According to r2SCAN, orthorhombic MgTe2O5 in Pbcn, No. 60 (remark: of the electrons alone, at long wavelengths) has a refractive index of 2.04 and a birefringence of 0.131. According to revPBE, monoclinic nickel tungstate in P2/c, No. 13 (remark: of the electrons alone, at long wavelengths) has a refractive index of 2.79 and a birefringence of 0.173. At the PET-OMAD, Reuss's bound at 300 K, on a structure that the potential relaxed and DFT didn't level, titanite (calcium titanium silicate) in C2/c, No. 15 shows a bulk modulus of 115 GPa. As measured, CaTiSiO5 (C2/c) has a bulk modulus of 131.4 GPa (titanite structure, A2/a, isothermal, high-pressure phase, fit to data above 3.6 GPa, K' fixed at 4, high-pressure X-ray diffraction). At the LAK level, chromium aluminum carbide MAX phase in P6_3/mmc, No. 194 shows an isotropic shear modulus of 117 GPa, an isotropic Young's modulus of 272 GPa, an isotropic Poisson's ratio of 0.161, an elastic constant C11 of 285 GPa, an elastic constant C12 of 45.6 GPa and an elastic constant C13 of 61.4 GPa. In experiments on Cr2AlC (P63/mmc), the shear modulus is 116 GPa (sample of density 5.1 g/cm3), the Young's modulus is 299 GPa (polycrystal, parallel to compaction direction, sample density 4.95 g/cm3) and the Poisson's ratio is 0.2. At the PET-OMATPES (a learned potential that was trained on r2SCAN), at its own relaxed structure and not DFT's level, B1 strontium oxide shows a formation energy of -2.97 eV/atom. Experimentally, SrO (Fm-3m) has a formation enthalpy of -590.4 kJ/mol, or -3.06 eV/atom (298 K). According to r2SCAN, D023 hafnium trialuminide in I4/mmm, No. 139 has a volume of 16.9 Å³/atom. According to vdW-DF2, InI in Cmcm has a lattice constant a of 4.953 Å, a lattice constant b of 13.848 Å and a lattice constant c of 5.272 Å. Measurements on it find a = 4.763, b = 12.781, c = 4.909 Å (diffraction, on the paper's own axes). At the r2SCAN+rVV10 level, hexagonal Ta-Fe compound TaFe2 in P6_3/mmc, No. 194 shows a volume of 13.4 Å³/atom. At the vdW-DF-cx level, orthorhombic V-Au compound VAu2 in Cmcm, No. 63 shows a volume of 16.0 Å³/atom. When VAu2 (Cmcm) is measured, the volume is 15.93 Å³/atom (diffraction). According to r2SCAN+rVV10, AgSbO3 in Fd-3m has a cohesive energy of 4.10 eV per atom. According to HSE06, marcasite FeTe2 in Pnnm has a volume of 21.2 Å³/atom. In the lab, it shows a volume of 21.44 Å³/atom (diffraction). At the HSEsol level, zinc blende mercury selenide in F-43m, No. 216 shows a TO phonon at Γ of 128 cm⁻¹. As measured, it has a zone-centre TO phonon of 121 cm⁻¹ (cubic).